formula & symmetry & case & theory & remark & result & expt. \\
\hline
Ti$_2$AlCuO$_6$ & R3 & -1% uniaxial strain along [1-100] & DFT-PBE & - & V/N 10.0 Å³/atom & - \\
zinc-blende ScN & F-43m & - & MACE-MPA-0 (machine-learned potential) & - & Hill shear modulus 40.68 GPa; Hill Young's modulus E$_H$ 111.4 GPa; elastic constant C$_{11}$ 174.6 GPa; elastic constant C$_{12}$ 125.4 GPa; elastic constant C$_{44}$ 57.00 GPa & - \\
GeSe & Ibam & - & rev-vdW-DF2 & - & V/N 24.4 Å³/atom & GeSe (Pnma): volume = 22.91 Å³/atom (diffraction) \\
MoTi & Cmmm & -0.5% biaxial strain in the (001) plane & DFT-PBE & - & cell length a 3.162 angstrom; b-axis lattice constant 4.644 angstrom; c 4.323 angstrom; density 7.524 g/cc; ⟨d$_{NN}$⟩ 2.678 angstrom; distance from titanium to the closest atom in its first coordination shell 2.678 angstrom & - \\
WInAl$_5$O$_{12}$ & P1 & -0.5% biaxial strain in the (001) plane & DFT-PBE & - & longest Al–X distance (X = first-shell neighbor) 2.152 angstrom; perpendicular strain ε$_⊥$ along the (001) normal 0.682 % & - \\
YCo5 & P6/mmm & -2.25% uniaxial strain along [0001] & DFT-PBEsol & - & magnetic moment 1.14 μB per atom & unstrained YCo5 (CaCu5 type hexagonal, P6/mmm): saturation moment per atom = 1.402 μB (single crystal, 4 K, SQUID magnetometry) \\
beta-Li2SO4 & P21/c & - & DFT-PBE & - & V/N 12.1 Å³/atom & volume = 11.70 Å³/atom (diffraction) \\
Ru11Ir & Pmm2 & - & DFT-PBE & - & density 13.06 g/cc; ⟨d$_{NN}$⟩ 2.654 angstrom; cell length a 2.721 angstrom; b-axis lattice constant 12.90 angstrom; c 4.721 angstrom; average Ir-site bond length (12 nearest neighbors) 2.703 angstrom & - \\
GeSi$_2$O$_6$ & C222 & at 2 GPa & PET-OMat-S+D3(BJ) (machine-learned potential) & - & V/N 14.4 Å³/atom & - \\
LuNbO4 & P-4m2 & - & DFT-r2SCAN & - & calculated E$_{gap}$ 1.76 eV & - \\
ordered SnSe$_{0.4}$Te$_{0.6}$ & R-3m & -1.2% uniaxial strain along [0001] & DFT-PBEsol & - & calculated E$_{gap}$ 0.00 eV & - \\
baddeleyite-type TiO$_2$ & P2$_1$/c & - & DFT-PBE & doubtful: it includes the strain energy of another functional's geometry & heat of formation -2.98 eV atom⁻¹ & TiO2 (rutile, P42/mnm): formation enthalpy = -218 kcal/mol, or -3.151 eV/atom (298 K) \\
Zr$_2$PbBaO$_6$ & I4mm & -0.8% biaxial strain in the (001) plane & PET-OMAD-S (machine-learned potential) & - & strain energy E$_s$ 1.559 meV atom⁻¹; mean in-plane normal stress in the tension-positive convention -2.132 GPa & - \\
ScTlF$_4$ & P4/mmm & +2% uniaxial strain along [001] & DFT (LDA) & - & V/N 16.8 Å³/atom & - \\
hexagonal VSi$_2$ & - & - & DFT-r2SCAN & - & B$_0$ 189 GPa & bulk modulus = 167.2 GPa (single crystal, Hill average of measured single-crystal elastic constants) \\
CrSnTlF$_7$ & Cmcm & - & PBE+U & - & magnetic moment 0.00 μB per atom & - \\